Computed values

Compound; Space group; System; Method; Result; observed
B2NP; P3m1, trigonal; -; PET-OMat-S (machine-learned potential); lowest optical phonon at the zone centre (negative if imaginary) 269.3 cm⁻¹; -
Ga3P2As; P3m1, trigonal; under uniaxial strain of +2.25% in the [0001] direction; DFT (LDA); lowest optical phonon at the zone centre (negative if imaginary) 64.43 cm⁻¹; -
ZrP2S6; Fdd2, orthorhombic; -; PET-MAD-S 1.6 (machine-learned potential); lowest optical phonon at the zone centre (negative if imaginary) 34.77 cm⁻¹; -
wurtzite beryllium telluride; -; under uniaxial strain of +0.75% in the [11-20] direction; DFT (PBEsol); "lowest optical phonon at the zone centre (negative if imaginary) 65.32 cm⁻¹; mean electronic relative permittivity 7.483"; unstrained BeTe (F-43m): electronic permittivity = 6.9
MoS2 (moly disulfide); -; two-dimensional crystal, +0.5% in-plane uniaxial strain perpendicular to the shortest lattice vector; REBO (force field); lowest optical phonon at the zone centre (negative if imaginary) 282.3 cm⁻¹; -
HfZrS3Se; P3m1, trigonal; -; PBE+D3(BJ); lowest optical phonon at the zone centre (negative if imaginary) 27.94 cm⁻¹; -
L12 Ni3Au; -; -; DFT (r2SCAN); lowest optical phonon at the zone centre (negative if imaginary) 131.8 cm⁻¹; -
GeSi3; P3m1, trigonal; 2 GPa; DFT (PBE); lowest optical phonon at the zone centre (negative if imaginary) 84.02 cm⁻¹; -
SrAgAs; P6_3/mmc, hexagonal; under uniaxial strain of +2.4% in the [1-100] direction; MACE-MPA-0 (machine-learned potential); lowest optical phonon at the zone centre (negative if imaginary) 54.22 cm⁻¹; -
Hg2Mg2S3Se; P3m1, trigonal; -; SevenNet-l3i5 (machine-learned potential); lowest optical phonon at the zone centre (negative if imaginary) 23.87 cm⁻¹; -
normal spinel dimagnesium titanate; Fd-3m, cubic; -; DFT (PBE); "lowest optical phonon at the zone centre (negative if imaginary) 195.7 cm⁻¹; mean electronic relative permittivity 3.748; long-wavelength refractive index (mean over directions) 1.936; birefringence (extraordinary less ordinary index) 0.000"; refractive index = 1.959 (cubic, at 589 nm)
MgZnS2; P-4m2, tetragonal; -; DFT (LDA); "lowest optical phonon at the zone centre (negative if imaginary) 101.8 cm⁻¹; mean electronic relative permittivity 5.122; long-wavelength refractive index (mean over directions) 2.263; birefringence (extraordinary less ordinary index) -0.033"; -
orthorhombic tridymite (silicon(IV) oxide); C222_1, orthorhombic; (001) biaxial strain, ε = +1%; non-SCC DFTB (tight binding); lowest optical phonon at the zone centre (negative if imaginary) 55.36 cm⁻¹; -
GaAlS3; C2/m, monoclinic; -; SevenNet-0 (machine-learned potential); lowest optical phonon at the zone centre (negative if imaginary) 32.30 cm⁻¹; -
InGaN2; P3m1; -; DFT (LDA); lowest optical phonon at the zone centre (negative if imaginary) 106.0 cm⁻¹; -
Al3PAs2; I-4m2; -; DFT (r2SCAN); "lowest optical phonon at the zone centre (negative if imaginary) 100.9 cm⁻¹; mean electronic relative permittivity 7.900; long-wavelength refractive index (mean over directions) 2.811"; -
GaAlN2; R-3m, rhombohedral; -; DFT (PBEsol); "lowest optical phonon at the zone centre (negative if imaginary) 194.6 cm⁻¹; mean electronic relative permittivity 6.321; long-wavelength refractive index (mean over directions) 2.514; birefringence (extraordinary less ordinary index) 0.012"; Al0.5Ga0.5N (alloy, P63mc): electronic permittivity = 4.4 (film, in the basal plane, infrared ellipsometry)
TiSi2O6; C2, monoclinic; -; DFT (PBEsol); "lowest optical phonon at the zone centre (negative if imaginary) 75.18 cm⁻¹; mean electronic relative permittivity 2.885"; -
Au3CdNiSe4; P-43m, cubic; -; SevenNet-0 (machine-learned potential); lowest optical phonon at the zone centre (negative if imaginary) -73.46 cm⁻¹; -
2H-stannic sulfide; P-3m1, trigonal; -; DFT (LDA); lowest optical phonon at the zone centre (negative if imaginary) 209.4 cm⁻¹; -
AlB2 (aluminium diboride); P6/mmm, hexagonal; (0001) in-plane biaxial strain of -4.5%, no out-of-plane cell relaxation; MACE-MPA-0 (machine-learned potential); lowest optical phonon at the zone centre (negative if imaginary) 259.9 cm⁻¹; -
WC-type molybdenum mononitride; -; -; MACE-MPA-0 (machine-learned potential); lowest optical phonon at the zone centre (negative if imaginary) 513.7 cm⁻¹; -
wurtzite GaAs; P63mc; +2.4% uniaxial strain along [0001]; Tersoff (force field); lowest optical phonon at the zone centre (negative if imaginary) 90.67 cm⁻¹; -
W2S3Se; P3m1, trigonal; (0001) biaxial strain, ε = +2.4%; PBE+D3(BJ); lowest optical phonon at the zone centre (negative if imaginary) 26.93 cm⁻¹; -